When Ba2ZrRuO6 (No. 123) is calculated with MACE-MPA-0 (machine-learned potential), the elastic constant C44 is 74.89 GPa, the Poisson's ratio (Hill average) is 0.289, the longitudinal speed of sound in a polycrystal is 6.373 km/s, the transverse speed of sound in a polycrystal is 3.471 km/s and the elastic Debye temperature is 472.8 K.

Experiment gives MoSSe (P3m1) an optical gap of 1.68 eV (film, 1 layer, photoluminescence). We ran PBE+D3(BJ) on MoSSe (No. 187) (sheared by +2.25% between the [11-20] and [1-100] axes) and found that its computed band gap is 0.67 eV.

When WPb2 (P6222) is calculated with GGA-PBEsol, the density is 15.29 g/cm³, the mean distance to the nearest neighbour is 2.958 Å, the lattice constant a is 5.458 Å, the lattice constant c is 7.553 Å and the mean distance from the Pb site to its 10 nearest neighbours is 3.082 Å.

When In3PAs2 (I-4m2) is calculated with MACE-MPA-0 (machine-learned potential), the lowest optical phonon at the zone centre (negative if imaginary) is 56.18 cm⁻¹.

When cubic LaCoO3 (Pm-3m) is calculated with HSE (remark: doubtful), the largest spin moment on one atom is 0.007 μB.

We ran GGA-PBEsol on ordered Mg0.5Cd0.5SO4 (No. 38) (remark: doubtful) and found that its hole mass (harmonic mean over directions) is 2.916 m_e.

We ran GGA-PBE on C-type Lu2Si2O7 (remark: without LO-TO splitting) and found that its highest zone-center phonon frequency is 1061 cm⁻¹.

We ran Stillinger-Weber (force field) on Hg6S5Se (No. 156) (remark: without LO-TO splitting) and found that its highest zone-center phonon frequency is 347 cm⁻¹.